r²SCAN run on greenockite (cadmium(II) sulfide), (10-10) surface, 7.1 Å film finished: electron affinity = 4.2 eV [experiment: CdS (P63mc): electron affinity 4.5 eV]
mBJ run on CdS2Zn (P-4m2), Cd-site In (In(Cd)), 12.5% In finished: calculated widest gap near the Fermi level = 2.679 eV, calculated gap between filled and empty levels = 0.000 eV
HSE06 run on BiSbTe3 (P2/m) finished: calculated band gap = 0.3 eV
PBE run on B3N2P (P3m1), (11-20) surface, 4.1 Å film finished: work function = 5.1 eV
r²SCAN run on Ge6Hf4Ni3Pt3Zr2 (Pmm2) finished: mean electron mass = 0.63 electron masses
rev-vdW-DF2 run on CdSnIBr3 (Cm) finished: mean electron mass = 0.54 electron masses
PBE run on AlCuO8W2 (C2/c) finished: hole mass (harmonic mean over directions) = 2.928 m_e
PET-OMat-S (machine-learned potential) run on Cd3Hg3S2SeTe3 (Cm) finished: shear modulus (Hill average) = 12.24 GPa, Young's modulus (Hill average) = 33.14 GPa, highest zone-centre vibration of the computed cell = 243.7 cm⁻¹, energy of mixing from CdHgSeTe and CdHgSTe in the R3m structure = -0.591 meV/atom, Poisson's ratio (Hill average) = 0.354, longitudinal speed of sound in a polycrystal = 2.932 km/s
LDA run on In4P3Sb (P-43m) finished: bulk modulus = 62 GPa
SCAN run on BN (boron nitride) (P-6m2), two-dimensional crystal, 4 layers (remark: doubtful) finished: electron affinity = 1.3 eV [experiment: BN (cubic, F-43m): electron affinity -0.3 eV]
HSE06 run on alpha-quartz GeO2 (P3121), Ga substituting for Ge, 11.1% Ga (remark: doubtful: the result may owe much to the strain of another method's geometry) finished: calculated widest gap near the Fermi level = 3.742 eV, calculated gap between filled and empty levels = 1.269 eV, largest spin moment on one atom = 0.405 μB [experiment: undoped GeO2 (hexagonal, quartz type, P3121): band gap 6.6 eV]
r2SCAN+D3(BJ) run on α-lithium gallium oxide, (11-20) surface, 8.7 Å film finished: ionization potential = 6.2 eV
PBE0@PBE run on 2H-gallium(III) phosphide finished: calculated band gap = 2.8 eV [experiment: GaP (P63mc): band gap 2.19 eV (nanostructure, film, 10 K, photoluminescence excitation)]
PBE run on VCoSi (F-43m), Fe substituting for Co, 1 in 16 finished: substitution energy = 0.8 eV
PW91 run on BaPSe3 (P21/c), (010) surface, 8.1 Å film (remark: doubtful: it includes the strain energy of another functional's geometry) finished: surface energy = 0.4 J/m²
PBE run on AlCo3 (Pm-3m) finished: net moment = 1.0 μB per atom